We ran r2SCAN on Fe7 Mn1 N2 [P4/mmm] and found that its average DOS within approximately ±0.2 eV of the Fermi level is 0.544 states/eV per atom, its spin polarization near EF is -62.77 % and its largest single-site spin moment (m_max) is 3.785 μB.
We ran r2SCAN on wurtzite InN [P63mc] and found that its bulk modulus K is 139 GPa. Measurements on InN (P63mc) find a bulk modulus of 125.5 GPa (wurtzite, fitted with unusually high pressure derivative 12.7, angle-dispersive X-ray diffraction).
When Pt1 Si4 Ti1 Zr2 [Pm] (-3% biaxial strain parallel to (001)) is calculated with PBEsol (remark: doubtful: the average over energy may be far from the value at the Fermi level itself, and can even change the other way), the average DOS within approximately ±0.2 eV of the Fermi level is 0.469 states/eV per atom.
When LiZnP [F-43m] is calculated with PBE, the lowest optical-branch frequency at the BZ center (negative for an imaginary mode) is 223.4 cm^-1, the direction-averaged optical dielectric constant is 9.962, the long-wavelength index of refraction (isotropic average) is 3.156 and the optical anisotropy Δn (ne − no) is 0.000.
When InGa3Al2N6 [P3m1] (-1% biaxial strain in the (11-20) plane) is calculated with PBEsol, the cell length a is 3.192 Å, the unit-cell parameter c is 15.58 Å, the theoretical density is 5.532 g/cm3, the mean nearest-neighbour distance is 1.926 Å, the smallest first-neighbour distance of indium is 2.058 Å and the maximum distance from In to its first-shell neighbors is 2.159 Å.
When MgZnO2 [P-4m2] (-1.6% biaxial strain in the (110) plane) is calculated with PBE+D3(BJ), the electron effective mass is 0.27 mₑ.
When Mg3 O4 Zn1 [Cmmm] (+2.4% (001) biaxial strain, out-of-plane dimension fixed) is calculated with HSE06+D3(BJ)-ATM, the calculated smallest direct gap is 4.926 eV.
When Cl1 In2 P1 [P6̄m2] (at a pressure of 8 GPa) is calculated with rev-vdW-DF2, the theoretical density is 5.812 g/cm3, the mean nearest-neighbour distance is 2.695 Å, the smallest first-neighbour distance of indium is 2.632 Å, the maximum distance from In to its first-shell neighbors is 2.759 Å and the ΔV/V0 is -37.38 %.
When antifluorite dimagnesium stannide is calculated with PBE+D3, the bulk modulus K is 43 GPa. In experiments on it, the bulk modulus is 41.3 GPa (Voigt average from measured stiffnesses).
When C5 Ta1 Ti4 [I4/mmm] is calculated with MACE-MPA-0 (machine-learned potential) (remark: without LO-TO splitting), the maximum zone-center phonon frequency (no LO-TO splitting) is 642 cm^-1.
When In1 N2 Sc1 [R3̄m] (at a pressure of 12 GPa) is calculated with GW (G0W0@PBEsol), the calculated electronic band gap is 3.15 eV.
We ran PBE on CdHgSeTe [Pmm2] and found that its average volume per atom is 33.2 Å³/atom.
We ran PBE+D3(BJ) on WS3 [Pm-3m] and found that its average DOS within approximately ±0.2 eV of the Fermi level is 0.631 states/eV per atom, its mean Fermi speed is 5.262 10⁵ m/s and its relative energy vs. the P4/ncc polymorph is 333.2 meV atom⁻¹.
We ran SevenNet-0 (machine-learned potential) on ScHfCo4 [F-43m] and found that its lowest optical-branch frequency at the BZ center (negative for an imaginary mode) is 90.70 cm^-1.
When EuAl2Ge [Pnma] is calculated with PBE+U, the formation enthalpy is -0.41 eV/atom.
When S1 Se1 Sn2 [R3̄m] (-1% biaxial strain parallel to (112̄0)) is calculated with PBEsol, the E_strained − E_unstrained is 1.567 meV atom⁻¹ and the average in-plane stress (tensile positive) is -0.963 GPa.
We ran BLYP on Ag3 Cu1 Ni2 Sn2 [P4̄m2] and found that its calculated electronic band gap is 0.00 eV.
We ran MACE-MPA-0 (machine-learned potential) on C4 Mo1 Nb1 Ti2 [Cmm2] and found that its bulk modulus K is 307 GPa.
We ran r2SCAN on Cd2 Se1 Te1 [P3m1] (-1.5% biaxial strain parallel to (0001)) and found that its E_strained − E_unstrained is 3.824 meV atom⁻¹ and its average in-plane stress (tensile positive) is -1.156 GPa.
When Sn2HfNbO6 [P4/mmm] is calculated with WC, the average DOS within approximately ±0.2 eV of the Fermi level is 0.338 states/eV per atom.
When C2 Ta1 V1 W1 [R3m] is calculated with LDA, the calculated electronic band gap is 0.00 eV.
We ran LDA on germanium oxide (GeO₂) [I4̄m2] and found that its calculated electronic band gap is 4.11 eV. As measured, GeO2 (rutile, P42/mnm) has a band gap of 4.68 eV (10 K, optical absorption).
We ran PBE on Ga2PAs [P-4m2] and found that its cell length a is 3.978 Å, its unit-cell parameter c is 11.24 Å, its theoretical density is 4.580 g/cm3, its mean nearest-neighbour distance is 2.428 Å, its smallest first-neighbour distance of arsenic is 2.466 Å and its maximum distance from As to its first-shell neighbors is 2.467 Å.
We ran rev-vdW-DF2 on As1 F1 Re1 [P6̄m2] (at a pressure of 1.5 GPa) (remark: doubtful: the cell isn't fully relaxed) and found that its average DOS within approximately ±0.2 eV of the Fermi level is 0.693 states/eV per atom.